Calculated properties

Calculations on UIr2Be2 intermetallic (I4/mmm) with the Hubbard-I limit (on PBEsol, with multiplets scaled as the lanthanides' are) yield a valence of the f ion in the Hubbard-I limit of 4 and a VB → f electron transfer energy in the Hubbard-I limit of 0.9 eV.
With the Hubbard-I limit (on PBEsol, with multiplets scaled to measurement), we obtain for SrEuSe2 (I41/amd) a valence of the f ion in the Hubbard-I limit of 2.
With the Hubbard-I limit (on PBEsol, with multiplets scaled to measurement), we obtain for hexagonal gadolinium oxide a valence of the f ion in the Hubbard-I limit of 3 and a VB → f electron transfer energy in the Hubbard-I limit of 8.1 eV.
With the Hubbard-I limit (on PBEsol, with multiplets scaled to measurement), we obtain for KEuO2 (R-3m) a valence of the f ion in the Hubbard-I limit of 3 and a VB → f electron transfer energy in the Hubbard-I limit of 3.2 eV.
Calculations on EuBi(BO3)2 (R-3) with the Hubbard-I limit (on PBEsol, with multiplets scaled to measurement) yield a valence of the f ion in the Hubbard-I limit of 3 and a VB → f electron transfer energy in the Hubbard-I limit of 2.4 eV.
Calculations on UNI (P4/nmm) with the Hubbard-I limit (on PBEsol, with multiplets scaled as the lanthanides' are) yield a valence of the f ion in the Hubbard-I limit of 4 and a VB → f electron transfer energy in the Hubbard-I limit of 1.8 eV.
With the Hubbard-I limit (on PBEsol, with multiplets scaled as the lanthanides' are), we obtain for USbS (P4/nmm) a valence of the f ion in the Hubbard-I limit of 3 and a VB → f electron transfer energy in the Hubbard-I limit of 4.7 eV.
Calculations on NpNi5 intermetallic (P6/mmm) with the Hubbard-I limit (on PBEsol, with multiplets scaled as the lanthanides' are) yield a valence of the f ion in the Hubbard-I limit of 4 and a VB → f electron transfer energy in the Hubbard-I limit of 0.1 eV.
Calculations on Gd2InGe2 (gadolinium indium germanide) (P4/mbm) with the Hubbard-I limit (on PBEsol, with multiplets scaled to measurement) yield a valence of the f ion in the Hubbard-I limit of 3 and a VB → f electron transfer energy in the Hubbard-I limit of 4.6 eV.
With the Hubbard-I limit (on PBEsol, with multiplets scaled as the lanthanides' are), we obtain for CmTa4C5 (C2/m) a valence of the f ion in the Hubbard-I limit of 3 and a VB → f electron transfer energy in the Hubbard-I limit of 4.6 eV.
Calculations on RbYbLuF6 (rubidium ytterbium lutetium fluoride) (I4mm) with the Hubbard-I limit (on PBEsol, with multiplets scaled to measurement) yield a valence of the f ion in the Hubbard-I limit of 2.